Task: estimate the revPBE result for Be3InPAs2 [P-6m2, no. 187].
Answer: electronic density of states near the Fermi level (within about 0.2 eV) 0.300 states/eV per atom

Task: estimate the DFT (r2SCAN) result for Sn3SiO8 [P2/m] (at 10 GPa).
Answer: average electron effective mass 0.27 m₀

Q: What does DFT (LDA) give for CdSn3Te4 [P-43m, no. 215] (remark: doubtful: it includes the strain energy of another functional's geometry)?
A: The heat of formation is 0.04 eV per atom.

Q: What does HSE06@PBE give for ZrSiC2 [R3m, no. 160]?
A: The calculated E_g is 1.79 eV.

Q: What does BLYP give for WMo3N4 [P63mc] (at 5 GPa)?
A: The electronic density of states near the Fermi level (within about 0.4 eV) is 0.398 states/eV per atom.

Task: estimate the DFT (r2SCAN) result for Ga6PAs5 [P3m1] (-2.4% biaxial strain in the (10-10) plane).
Answer: average electron effective mass 0.17 m₀

Task: estimate the PBE+D3(BJ) result for ordered Mg0.5Zn0.5Cl2 [P2/m, no. 10].
Answer: cell volume per atom 21.6 Å³/atom

Task: estimate the DFT-PBEsol result for MnSbS2Br [C2/m, no. 12] (spins ferromagnetic).
Answer: a 12.40 Å, lattice constant b 3.811 Å, lattice constant c 9.295 Å, crystal density 4.851 g/cm3, mean nearest-neighbor separation 2.522 Å and interaxial angle β in the conventional cell 91.56 °
In experiments on MnSbS2Br (C2/m), a = 12.669, b = 3.851, c = 9.585 Å (diffraction, on the paper's own axes).

Task: estimate the DFT-PBEsol result for CuAu-I ordered In0.5Ga0.5As.
Answer: heat of formation -0.23 eV per atom

Q: What does DFT-PBEsol give for Ba2SrSeO6 [R-3, no. 148] (on the lattice of Ba2SrWO6) (remark: doubtful)?
A: The hole conductivity effective mass (directional harmonic mean) is 3.187 m₀.

Q: What does DFT (LDA) give for Cd3Sn2CuO6 [P4mm, no. 99]?
A: The electronic density of states near the Fermi level (within about 0.4 eV) is 0.199 states/eV per atom.

Task: estimate the BLYP result for L12 AuCu3 [Pm-3m, no. 221] (-0.8% biaxial strain in the (001) plane).
Answer: calculated E_g 0.00 eV
In experiments on unstrained AuCu3 (Pm-3m), the band gap is 0 eV (a metal, no gap).